Simulation summary

AgCuInCl6 in C2 / DFT-HSE06 / theoretical E<sub>g</sub> (direct) 1.99 eV
orthorhombic KHClF in Ima2, #46 / DFT-HSE06 / theoretical E<sub>g</sub> (direct) 6.53 eV / theoretical band gap with SOC 6.52 eV
orthorhombic K<sub>2</sub>LiLuAs<sub>2</sub> in Ibam, #72 / DFT-HSE06 / theoretical E<sub>g</sub> (direct) 2.01 eV / theoretical band gap with SOC 1.98 eV
orthorhombic Na<sub>3</sub>Ac<sub>2</sub>(BO<sub>3</sub>)<sub>3</sub> in Amm2, #38 / DFT-HSE06 / theoretical E<sub>g</sub> (direct) 5.19 eV / theoretical band gap with SOC 5.17 eV / theoretical smallest direct gap including spin–orbit coupling (SOC) 5.17 eV
trigonal Ba<sub>2</sub>CoPtO<sub>6</sub> in P-3m1, #164 / DFT-HSE06 / theoretical E<sub>g</sub> (direct) 2.51 eV / theoretical band gap with SOC 2.35 eV
triclinic La<sub>2</sub>MgRhO<sub>6</sub> in P-1, #2 / DFT-HSE06 / theoretical E<sub>g</sub> (direct) 1.47 eV
monoclinic NaLiScCl<sub>5</sub> in C2/c, #15 / DFT-HSE06 / theoretical E<sub>g</sub> (direct) 5.26 eV / theoretical band gap with SOC 5.25 eV
tetragonal SrMgB<sub>12</sub> in P4/mmm, #123 / DFT-HSE06 / theoretical E<sub>g</sub> (direct) 0.75 eV / theoretical band gap with SOC 0.76 eV
Ca2BiVO6 in Cmc21 / GW (G₀W₀@r²SCAN) / theoretical E<sub>g</sub> (direct) 5.21 eV / QP weight at the VBM 0.78 / quasiparticle renormalization factor Z at the CBM 0.76 / theoretical band gap with SOC 5.12 eV / theoretical smallest direct gap including spin–orbit coupling (SOC) 5.16 eV
monoclinic Ra<sub>5</sub>SrO<sub>6</sub> in C2/m, #12 / DFT-HSE06 / theoretical E<sub>g</sub> (direct) 3.25 eV / theoretical band gap with SOC 3.11 eV / theoretical smallest direct gap including spin–orbit coupling (SOC) 3.11 eV
monoclinic C<sub>4</sub>H<sub>14</sub>Li<sub>2</sub>O<sub>12</sub>P<sub>4</sub> in C2/c, #15 / DFT-HSE06 / theoretical E<sub>g</sub> (direct) 7.52 eV / theoretical band gap with SOC 7.52 eV
Ba2SrCr2O6 in I4/mmm / r²SCAN+U / theoretical E<sub>g</sub> (direct) 0.72 eV
Tl2CrBr4 in I4/mmm / DFT-HSE06 / theoretical E<sub>g</sub> (direct) 1.28 eV
monoclinic Na<sub>5</sub>OsO<sub>6</sub> in C2/m, #12 / DFT-HSE06 / theoretical E<sub>g</sub> (direct) 1.49 eV
half-Heusler FeZrTe / DFT-HSE06 / theoretical E<sub>g</sub> (direct) 2.54 eV / theoretical band gap with SOC 1.77 eV / theoretical smallest direct gap including spin–orbit coupling (SOC) 2.51 eV
orthorhombic P<sub>3</sub>N<sub>3</sub>Cl<sub>3</sub>F<sub>3</sub> in Cmc2<sub>1</sub>, #36 / DFT-HSE06 / theoretical E<sub>g</sub> (direct) 7.04 eV / theoretical band gap with SOC 6.94 eV
rhombohedral Cs<sub>3</sub>MnZr<sub>7</sub>Cl<sub>20</sub> in R-3c, #167 / DFT-HSE06 / theoretical E<sub>g</sub> (direct) 1.99 eV / theoretical band gap with SOC 1.95 eV
orthorhombic Ag<sub>3</sub>NbTe<sub>2</sub>S<sub>2</sub> in Cmm2, #35 / DFT-HSE06 / theoretical E<sub>g</sub> (direct) 2.20 eV / theoretical band gap with SOC 1.66 eV / theoretical smallest direct gap including spin–orbit coupling (SOC) 2.11 eV
monoclinic LaBS<sub>3</sub> in P2<sub>1</sub>/m, #11 / DFT-r2SCAN / theoretical E<sub>g</sub> (direct) 1.72 eV [experiment: LaBS3 (Pna21): band gap 2.9 eV (powder, diffuse reflectance)]
tetragonal AgAl<sub>5</sub>Te<sub>8</sub> in P-42m, #111 / DFT-HSE06 / theoretical E<sub>g</sub> (direct) 1.69 eV / theoretical band gap with SOC 1.63 eV / theoretical smallest direct gap including spin–orbit coupling (SOC) 1.66 eV
MgSn2O5 in Cmcm / DFT-HSE06 / theoretical E<sub>g</sub> (direct) 3.76 eV / theoretical band gap with SOC 3.60 eV / theoretical smallest direct gap including spin–orbit coupling (SOC) 3.77 eV
orthorhombic Rb<sub>2</sub>PbGeO<sub>4</sub> in Pmmn, #59 / DFT-HSE06 / theoretical E<sub>g</sub> (direct) 4.48 eV / theoretical band gap with SOC 4.19 eV / theoretical smallest direct gap including spin–orbit coupling (SOC) 4.25 eV
Cs2Sr2IrO6 in C2/m / DFT-HSE06 / theoretical E<sub>g</sub> (direct) 2.34 eV
orthorhombic CaYCuS<sub>3</sub> in Pnma, #62 / DFT-r2SCAN / theoretical E<sub>g</sub> (direct) 1.23 eV